First-principles data

Calculations on Ag3Sn (I4/mmm) with r2SCAN (remark: without LO-TO splitting) yield a highest-frequency Γ mode without LO–TO splitting of 139 1/cm. With r2SCAN, we obtain for Al4PSb2As (Pmm2) (at 8 GPa) (remark: without LO-TO splitting) a highest-frequency Γ mode without LO–TO splitting of 447 1/cm. With GFN1-xTB (tight binding), we obtain for Si2GeSn (R3m) (+2.4% uniaxial strain along [1-100], other dimensions held) (remark: without LO-TO splitting) a highest-frequency Γ mode without LO–TO splitting of 370 1/cm. With PBEsol, we obtain for Sr2ZnN2 (I4/mmm) (+2% biaxial strain in the (100) plane, other dimensions held) (remark: without LO-TO splitting) a highest-frequency Γ mode without LO–TO splitting of 629 1/cm. Calculations on HfSi2 (I4/mmm, #139) with PET-OMAD-S (machine-learned potential) (remark: without LO-TO splitting) yield a highest-frequency Γ mode without LO–TO splitting of 293 1/cm. Calculations on osbornite (NTi) with LDA (remark: without LO-TO splitting) yield a highest-frequency Γ mode without LO–TO splitting of 551 1/cm. As measured, MoSSe (Janus 2H-type monolayer, P3m1) has a highest zone-centre phonon of 441 cm⁻¹ (monolayer, 298 K, Raman). With PBE+D3(BJ), we obtain for MoSSe (P63mc) (+0.8% uniaxial strain along [1-100]) (remark: without LO-TO splitting) a highest-frequency Γ mode without LO–TO splitting of 436 1/cm. Calculations on Pb2HfTiO6 (P4mm) with PBEsol (remark: without LO-TO splitting) yield a highest-frequency Γ mode without LO–TO splitting of 777 1/cm. With MACE-MPA-0 (machine-learned potential), we obtain for GaSbSeTe2 (Imm2, #44) (remark: without LO-TO splitting) a highest-frequency Γ mode without LO–TO splitting of 138 1/cm. Calculations on half-Heusler AuMgSn (F-43m, #216) (under 6 GPa pressure) with PET-MAD-S 1.6 (machine-learned potential) (remark: without LO-TO splitting) yield a highest-frequency Γ mode without LO–TO splitting of 246 1/cm. Calculations on CsInMo2O8 (P-3m1) with PBEsol (remark: without LO-TO splitting) yield a highest-frequency Γ mode without LO–TO splitting of 964 1/cm. With PBE, we obtain for AlN2Sc (R-3m, #166) (remark: without LO-TO splitting) a highest-frequency Γ mode without LO–TO splitting of 724 1/cm. Calculations on CdMg2S4Zn (I-42m, #121) with PET-MAD-S 1.6 (machine-learned potential) (remark: without LO-TO splitting) yield a highest-frequency Γ mode without LO–TO splitting of 352 1/cm. Calculations on N2RuW (Cc, #9) with PET-OMat-S (machine-learned potential) (remark: without LO-TO splitting) yield a highest-frequency Γ mode without LO–TO splitting of 744 1/cm. Calculations on Al2PAs (P-4m2) (on the lattice of Ga2PAs) with r2SCAN (remark: without LO-TO splitting) yield a highest-frequency Γ mode without LO–TO splitting of 453 1/cm. With PET-OMat-S (machine-learned potential), we obtain for TaWO5 (Pmma) (remark: without LO-TO splitting) a highest-frequency Γ mode without LO–TO splitting of 856 1/cm. In experiments on BrNa (Fm-3m), the highest zone-centre phonon is 135 cm⁻¹ (film, far-infrared transmission). With PBE, we obtain for rock-salt BrNa (remark: without LO-TO splitting) a highest-frequency Γ mode without LO–TO splitting of 122 1/cm. Calculations on GaInS2 (R3m, #160) with LDA (remark: without LO-TO splitting) yield a highest-frequency Γ mode without LO–TO splitting of 335 1/cm. With PBE, we obtain for AgS2Zr (R3m, #160) (remark: without LO-TO splitting) a highest-frequency Γ mode without LO–TO splitting of 306 1/cm. With PBEsol+D3(BJ), we obtain for GaAlN2 (R3m) (+6.75% shear strain between [11-20] and [1-100]) (remark: without LO-TO splitting) a highest-frequency Γ mode without LO–TO splitting of 730 1/cm. With PBEsol, we obtain for NiW2 (I4/mmm, #139) (remark: without LO-TO splitting) a highest-frequency Γ mode without LO–TO splitting of 159 1/cm. Calculations on CaCdF4 (P4/mmm) (+1.6% biaxial strain in the (100) plane) with PBEsol (remark: without LO-TO splitting) yield a highest-frequency Γ mode without LO–TO splitting of 382 1/cm. Calculations on fluorite-type Al2Cu (under 5 GPa pressure) with PBE+D3 (remark: without LO-TO splitting) yield a highest-frequency Γ mode without LO–TO splitting of 315 1/cm. With PBEsol, we obtain for CsKCl2 (R-3m) (at 6 GPa) (remark: without LO-TO splitting) a highest-frequency Γ mode without LO–TO splitting of 205 1/cm. Calculations on D019 Ti3Ga (P63/mmc) (+1.5% biaxial strain in the (0001) plane, other dimensions held) with r2SCAN (remark: without LO-TO splitting) yield a highest-frequency Γ mode without LO–TO splitting of 282 1/cm. Calculations on SnS (Pnma) (+2% uniaxial strain along [001], other dimensions held) with SevenNet-l3i5 (machine-learned potential) (remark: without LO-TO splitting) yield a highest-frequency Γ mode without LO–TO splitting of 265 1/cm. Calculations on a 2D sheet of Se2Sn (in-plane ε_xx = ε_yy = +3%) with PBE (remark: without LO-TO splitting) yield a highest-frequency Γ mode without LO–TO splitting of 238 1/cm. With PET-MAD-S 1.6 (machine-learned potential), we obtain for BiNa6Sb (P-6m2, #187) (remark: without LO-TO splitting) a highest-frequency Γ mode without LO–TO splitting of 199 1/cm. Calculations on CdZn2 (P6/mmm) with revPBE (remark: without LO-TO splitting) yield a highest-frequency Γ mode without LO–TO splitting of 229 1/cm. With PET-OMat-S (machine-learned potential), we obtain for AlNi (P-6m2, #187) (remark: without LO-TO splitting) a highest-frequency Γ mode without LO–TO splitting of 362 1/cm. With RPBE, we obtain for AsIn2P (P-4m2, #115) (shear strain of +2.4% between the [110] and [001] directions) (remark: without LO-TO splitting) a highest-frequency Γ mode without LO–TO splitting of 277 1/cm. Calculations on GaTi (P4/nmm, #129) (keeping the TiAl lattice) with PBEsol (remark: without LO-TO splitting) yield a highest-frequency Γ mode without LO–TO splitting of 228 1/cm.